First-principles data

- SrCu2SiS4 (I-42m): HISS calculated smallest direct gap 2.976 eV [observed: SrCu2SiS4 (P31): smallest direct gap 3.4 eV (powder, diffuse reflectance)]
- Rb₂ZrCl₆ (R-3, #148): HSE06+D3 calculated smallest direct gap 5.008 eV
- Mg3BN3 (P4/mmm), -1.2% uniaxial strain along [001]: HSE06 hybrid DFT calculated smallest direct gap 1.312 eV
- BeZn₄SSe₄ (R3m, #160): LDA+U calculated smallest direct gap 1.806 eV
- Al₇P₂As₃Sb₂ (R3m, #160): HSE06 hybrid DFT calculated smallest direct gap 1.356 eV
- KTe (Pbam, #55), biaxially strained by -2.4% in the (001) plane: GGA-PBEsol calculated smallest direct gap 1.023 eV
- WMo3S6Te2 (P3m1), -1.2% biaxial strain in the (0001) plane: M05 calculated smallest direct gap 2.656 eV
- Sc3InS6 (R3): evGW@r2SCAN calculated smallest direct gap 3.741 eV